DFT results

In experiments on Mg3Sb2 (P-3m1), the volume is 26.18 Å³/atom (diffraction). According to r2SCAN+D4, trigonal Mg3Sb2 (magnesium antimonide) (space group P-3m1, trigonal) has an atomic volume of 25.9 Å³ per atom.